- Na2ClF(110) slab (P4/mmm), d_slab = 13.3 Å: PBE electron affinity (EA) 1.7 eV
- TiGeSi(001) slab (C2/c), d_slab = 4.4 Å: LDA WF 4.0 eV
- Nb3CN2 (P-6m2), V_C×, calculated in a cell of 24 atoms: r²SCAN average outward displacement of the defect's nearest neighbors 0.035 angstrom, maximum atomic displacement in the host lattice 0.035 angstrom
- ordered Mg0.8Cd0.2O (Immm): PBE+D3 (remark: doubtful: it includes the strain energy of another functional's geometry) formation energy -2.4 eV/atom
- Bi2TeI (R-3m): r²SCAN+D3(BJ) lattice parameter along the a axis 4.381 angstrom, c-axis lattice parameter 55.31 angstrom [observed: a = 4.38 Å (XRD)]
- CoPd2Ni (P4/mmm): PBE density of states within about 0.4 eV of the Fermi energy 1.420 states/eV per atom, spin polarization near EF -74.91 %, largest local spin magnetic moment μ_spin 2.068 μB
- AlGaNAs (R3m): PBEsol lattice parameter along the a axis 3.570 angstrom, c-axis lattice parameter 17.95 angstrom
- MnS (R-3m), S_i×, calculated in a cell of 28 atoms: PBEsol total magnetization of the cell 0.000 μB, largest local spin magnetic moment μ_spin 3.852 μB
- Al2Hf6CN (C2/m): r²SCAN density of states within about 0.4 eV of the Fermi energy 0.479 states/eV per atom, mixing energy relative to Hf3AlN and Hf3AlC in the Cmcm structure 0.737 meV atom⁻¹
- ScInN2 (P4/mmm), neutral N vacancy (next to 2 In and 4 Sc), 32-atom cell, from the pure elements: PBE E_form 2.2 eV
- wurtzite BP(11-20) slab, d_slab = 4.7 Å: HSEsol electron affinity (EA) 5.4 eV
- InI (Cmcm), (010) surface, 12.4 Å film: r²SCAN electron affinity (EA) 3.0 eV